DFT results

orthorhombic Co4 Nb1 Ti1 in #51
functional: PBEsol
electronic DOS in a window of about ±0.4 eV centered on the Fermi energy: 1.433 states/eV per atom
spin polarization near the Fermi level: -10.51 %
highest spin magnetic moment among all atomic sites: 0.403 μB

monoclinic Ge1 N4 Si2 in #9
functional: LDA
calculated minimum direct energy gap: 3.529 eV

hexagonal Ag1 K5 S3 in #189
functional: PBEsol
minimum optical phonon frequency ω_min at the Γ point (imaginary modes negative): 32.28 1/cm

rhombohedral Bi2 S1 Se1 Te1 in #160, (0001) plane strained biaxially by -1%
functional: PBE+D3(BJ)
atomic volume: 29 Å3/atom

cubic AlN (aluminium nitride) in #225
functional: LDA
remark: without LO-TO splitting
top zone-centre optical mode: 484 1/cm
expt.: AlN (F-43m): highest zone-centre phonon = 646 cm⁻¹ (film, infrared spectroscopic ellipsometry)

trigonal As3 Ga2 In2 P1 in #156, (10-10) plane strained biaxially by +3%
functional: GFN1-xTB (tight binding)
energy difference ΔE with respect to the unstrained lattice: 14.96 meV atom⁻¹
average in-plane stress (tensile positive): 3.180 GPa

tetragonal Co1 K1 O2 in #82
functional: PBE
length of lattice vector a: 5.764 Å
lattice parameter c: 7.277 Å
volumetric mass density: 3.572 g/cc
avg. NN distance rNN: 2.073 Å
expt.: Co1 K1 O2 (tetragonal, P4/nmm): density = 3.65 g/cm³ (powder, directly measured, not X-ray density)

trigonal C2 Nb1 Si1 in #156
functional: PBEsol
atomic volume: 12 Å3/atom

orthorhombic F7 Mn1 Sn1 Tl1 in #63
functional: PBE+U
length of lattice vector a: 6.707 Å
b lattice parameter: 11.16 Å
lattice parameter c: 8.349 Å

Mo2N in I41/amd, -1% biaxial strain in the (001) plane
functional: MACE-MPA-0 (machine-learned potential)
energy difference ΔE with respect to the unstrained lattice: 4.513 meV atom⁻¹
average in-plane stress (tensile positive): -6.195 GPa

W3MoS4Se4 in Pm
functional: LDA
remark: doubtful
electron effective mass m*: 0.62 mₑ

monoclinic Fe1 Li2 Mn1 O4 in #3, [010] axis strained uniaxially by +1.5%
functional: optB88-vdW
total magnetic moment per atom: 0.0 Bohr magnetons per atom

Cr4Ir7Ge6 in Im-3m
functional: PBE
total magnetic moment per atom: 0.8 Bohr magnetons per atom

orthorhombic Hf1 Mo1 P2 in #44, [001] axis strained uniaxially by -2.4%
functional: PBE
remark: doubtful
electronic DOS in a window of about ±0.2 eV centered on the Fermi energy: 0.180 states/eV per atom

Mo2 S1 Se3 Te4 W2, free-standing 2D crystal, biaxial in-plane strain ε = +1.5%
functional: r²SCAN
remark: doubtful
electron affinity: 4.5 eV

orthorhombic Ge1 Si3 in #25
functional: LDA
harmonic average of the effective mass of holes over crystal directions: 0.180 mₑ